First-principles data

| compound | symmetry | expt. | method | result |
|---|---|---|---|---|
| hollandite-type V₄KO₈ | - | volume 11.13 Å³/atom (diffraction) | DFT (r2SCAN) | average volume per atom 11.1 Å^3/atom |
| Dy6MgSc2HfS14 | P2/m | - | r2SCAN+rVV10 | modulus of elasticity in shear 38 GPa; elastic modulus (E) 96 GPa |